- trigonal ordered In₀.₃₇₅Ga₀.₂₅Al₀.₃₇₅N (space group P3m1), under uniaxial strain of -2.4% in the [112̄0] direction: DFT-PBE ΔE vs. the undeformed cell 5.275 meV/atom, longitudinal stress in uniaxial tension (+) or compression (−) -5.435 GPa
- orthorhombic ordered Sn₀.₅Si₀.₅O₂ (space group Cmmm), +1% (001) biaxial strain: DFT-PBEsol longest Si bond length in the first coordination shell 1.863 angstrom, strain perpendicular to the (001) plane -0.647 %
- rhombohedral Li₂NbBiO₆ (space group R3̄), +0.75% (0001) biaxial strain: DFT-PBEsol electron effective mass 0.73 m_0
- CaF2-type nickel disilicide, at p = 9 GPa: DFT-PBEsol unit-cell parameter a 5.301 angstrom, mass per unit volume 5.121 g cm⁻³, average nearest-neighbor distance ⟨d_NN⟩ 2.296 angstrom, shortest Ni nearest-neighbour distance 2.296 angstrom, longest Ni bond length in the first coordination shell 2.296 angstrom, ΔV/V -4.901 %; vs measured: NiSi2 (Fm-3m) at ambient pressure: density 4.83 g/cm³; NiSi2 (cubic Fm-3m) at ambient pressure: a = 5.406 Å (diffraction)
- monoclinic AgHgAsS₃ (space group Cc), -4.5% (001) biaxial strain: PET-MAD-S 1.6 (machine-learned potential) V/N 22 Å^3/atom; vs measured: unstrained AgHgAsS3 (Cc): volume 21.86 Å³/atom (diffraction)
- GaAl2As3 (space group P3m1): DFT-PBEsol modulus of rigidity (Hill average) 40.67 GPa, modulus of elasticity (Hill average) 102.6 GPa
- Mg3PAs (space group Pmm2), -1.5% biaxial strain in the (010) plane: GW (G₀W₀@PBE) theoretical minimum direct band gap 1.860 eV
- tetragonal La₂AgZn (space group P4/mmm): DFT-PBE mass per unit volume 6.848 g cm⁻³, average nearest-neighbor distance ⟨d_NN⟩ 3.270 angstrom, unit-cell parameter a 3.814 angstrom, c-axis lattice parameter 7.519 angstrom, Ag-site bond length averaged over the 8 nearest neighbours 3.322 angstrom
- alpha-NiS (space group P63/mmc), started as P63/mmc: DFT-PBEsol (remark: doubtful: it includes the strain energy of another functional's geometry) relative energy E_rel (reference: P3̄m1 structure) -0.03 meV/atom
- orthorhombic Al₂NAs (space group Pmn2₁), under uniaxial strain of +2% in the [100] direction: DFT-PBE electronic density of states near the Fermi level (within about 0.2 eV) 0.070 states/eV per atom
- C15 Laves phase BaPt₂: MACE-MPA-0 (machine-learned potential) speed of sound (longitudinal, polycrystalline) 3.293 km s⁻¹, transverse sound velocity v_t of the polycrystalline aggregate 1.661 km s⁻¹, Θ_D (elastic) 197.5 K
- tetragonal Cs₆CoZnCl₁₀ (space group I4̄2m): revPBE magnetic moment 0.2 μB per atom
- rhombohedral AsSbSe₂Te (space group R3m): PBE+D3(BJ) (remark: without LO-TO splitting) highest-frequency Γ mode without LO–TO splitting 209 cm⁻¹
- MnP-type FeAs (space group Pnma): DFT-PBE electronic density of states near the Fermi level (within about 0.4 eV) 0.588 states/eV per atom, largest single-site spin moment (m_max) 1.168 μB; vs measured: ordered moment 0.51 μB (MnP type, for Fe, double-helix order)
- Y2C3 (space group I-43d): DFT-PBEsol unit-cell parameter a 8.147 angstrom, mass per unit volume 5.254 g cm⁻³, average nearest-neighbor distance ⟨d_NN⟩ 1.796 angstrom, shortest C nearest-neighbour distance 1.339 angstrom, longest C bond length in the first coordination shell 1.339 angstrom; vs measured: a = 8.233 Å (Pu2C3 type, prepared at 70 kbar, 1300 C, X-ray diffraction), density 5.09 g/cm³ (Pu2C3 type, X-ray density; prepared at 70 kbar, 1300 C, X-ray diffraction)
- cubic ordered Ba₀.₅Ca₀.₅TiO₃ (space group Fm3̄m), +1.5% (111) biaxial strain: r²SCAN+SOC (remark: doubtful: the result may have an error that comes from the set-up or the analysis) hole effective mass (harmonic mean over directions) 1.230 m_0